Calculated properties

1. Pd3B(001) slab (Pnma, no. 62), 4.8 Å thick layer: GGA-PBEsol density of electronic states g(E) within roughly 0.2 eV on either side of the Fermi level 0.370 states/eV per atom
2. Ga5Sb3PAs (P1, no. 1): PET-OMat-S+D3(BJ) (machine-learned potential) Hill-averaged shear modulus GH 34.75 GPa, Hill-averaged Young's modulus 86.94 GPa, ω_max(Γ) of the simulation cell 338.8 cm^-1, enthalpy of mixing ΔH_mix from the I-4 end members Ga5P4As and Ga5Sb4As 15.27 meV atom⁻¹, Poisson's ratio (Hill) 0.251, empirical-model Hv 5.247 GPa
3. PtBi2 (I4/mmm), (100) surface, 5.1 Å film: GGA-PBEsol average distance from each atom to its closest neighbor 2.851 Å, film thickness (nucleus to nucleus) 2.996 Å, minimum interatomic distance 2.797 Å
4. ordered In0.25Ga0.75Te (P3m1, no. 156), neutral gallium monovacancy (site 2 of 3), 32-atom supercell, referenced to the pure elements: PET-OMat-S+D3(BJ) (machine-learned potential) formation energy E_f 1.82 eV
5. GeTiO4(100) slab (Cmmm, no. 65), 13.0 Å thick layer: GGA-PBE E_vac − E_CBM 5.98 eV
6. hcp Al(10-10) slab (P63/mmc, no. 194), 9.8 Å thick layer: GGA-PBEsol E_surf 0.97 J/m² [experimental value: Al (Fm-3m): mean surface energy = 1.08 J/m² (polycrystal)]
7. CoCuAl (F-43m, no. 216): GGA-PBEsol formation energy per atom 0.24 eV per atom
8. B1 LiCl(001) slab, 10.2 Å thick layer: LDA (remark: doubtful: it includes the strain energy of another functional's geometry) E_surf 0.31 J/m²
9. K2NaGaAs2 (C2/c, no. 15), substitutional lead on the gallium site, 1-in-4 replacement: LDA (remark: doubtful: it includes the strain energy of another functional's geometry) energy of substitution 1.19 eV
10. MgZnO2 (P4/mmm), (110) surface, 4.3 Å film: GGA-PBE average distance from each atom to its closest neighbor 2.127 Å, film thickness (nucleus to nucleus) 2.273 Å, minimum interatomic distance 2.110 Å
11. Hf3ZrC2Si2 (Pm, no. 6): GGA-PBE density of electronic states g(E) within roughly 0.4 eV on either side of the Fermi level 0.275 states/eV per atom
12. ReMoO6 (P4mm, no. 99): r²SCAN density of electronic states g(E) within roughly 0.4 eV on either side of the Fermi level 0.172 states/eV per atom
13. SnGe4SeTe4 (R3m), (11-20) surface, 6.3 Å film: GGA-PBE ionization energy 4.66 eV
14. beta-Ge3N4(0001) slab (P63/m, no. 176), 4.6 Å thick layer: PW91 E_vac − E_CBM 5.61 eV
15. ordered TiSi0.5Ge0.5(100) slab (Pmn21, no. 31), 5.5 Å thick layer: BLYP E_surf 1.18 J/m²
16. SnSb2Te4 (R-3m, no. 166), free-standing 2D crystal, 2 layers thick: LDA ionization energy 4.80 eV
17. NaCl-type GaAs: PET-OMat-S (machine-learned potential) atomic volume 19.5 Å³/atom [experimental value: GaAs (F-43m): volume = 22.59 Å³/atom (diffraction)]
18. monoclinic ZrO2 (P21/c), (010) surface, 5.2 Å film: HSE06@PBE theoretical min. direct gap 3.694 eV [experimental value: bulk ZrO2 (monoclinic, P21/c): smallest direct gap = 5.3 eV (electron energy loss spectroscopy)]
19. ordered Cd0.4Zn0.6O (R3m, no. 160), substitutional aluminum on the zinc site (site 1 of 3), 1-in-9 replacement: PET-OMat-S (machine-learned potential) energy of substitution -3.11 eV
20. face-centered cubic Li(001) slab, 19.4 Å thick layer: LDA (remark: doubtful: it includes the strain energy of another functional's geometry) E_surf 0.58 J/m²
21. TaInS2 (P3m1), P substituting for S, 1 in 18: GGA-PBEsol density of electronic states g(E) within roughly 0.4 eV on either side of the Fermi level 0.348 states/eV per atom
22. L10 TiAl, substitutional boron on the aluminum site, B doping level: 12.5%: r²SCAN unit-cell parameter a 2.803 Å, lattice constant c 3.918 Å, average bond length at the dopant site (12 nearest neighbors) 2.738 Å, ΔV/V (per-atom volumes) -4.258 %
23. AgAl(11-20) slab (R-3m, no. 166), 4.4 Å thick layer: PET-MAD-S 1.6 (machine-learned potential) E_surf 1.17 J/m²
24. Hf2SSe2Te (P3m1), Cl substituting for S, 25% Cl: r²SCAN+D3(BJ) (remark: doubtful) density of electronic states g(E) within roughly 0.4 eV on either side of the Fermi level 0.233 states/eV per atom
25. Cd2Zn8Te5SSe4 (Pm, no. 6): GGA-PBE (remark: doubtful: it includes the strain energy of another functional's geometry) formation energy per atom -0.52 eV per atom
26. beta-Ga2O3 (C2/m), (100) surface, 18.2 Å film: GGA-PBE theoretical min. direct gap 2.024 eV [experimental value: bulk Ga2O3 (β, C2/m): smallest direct gap = 4.9 eV (ARPES)]
27. Sr2MgB2S6 (C2/m, no. 12), substitutional phosphorus on the sulfur site (3-fold site), 1-in-18 replacement: GGA-PBEsol unit-cell parameter a 10.96 Å, b lattice parameter 6.324 Å, lattice constant c 7.398 Å, mean distance between the dopant and the closest atom 1.827 Å, ΔV/V (per-atom volumes) 0.955 %
28. AlB2-type VB2(11-20) slab (P6/mmm, no. 191), 4.5 Å thick layer: GGA-PBEsol work function φ 5.45 eV [experimental value: VB2 (P6/mmm): work function = 3.95 eV (thermionic emission)]
29. GaAlNP (P3m1), (11-20) surface, 5.2 Å film: PET-OMat-S (machine-learned potential) E_surf 0.61 J/m²
30. HfSiO4 (Cmmm), (010) surface, 13.0 Å film: GGA-PBE (remark: doubtful: it includes the strain energy of another functional's geometry) E_surf 1.17 J/m²
31. SnS2, neutral tin monovacancy in a sheet, simulation box of 36 atoms: HSE06@PBE E_vac − E_CBM 4.94 eV
32. ordered SnS0.75Se1.25 (Pm, no. 6): PET-OMAD-S+D3(BJ) (machine-learned potential) atomic volume 22.6 Å³/atom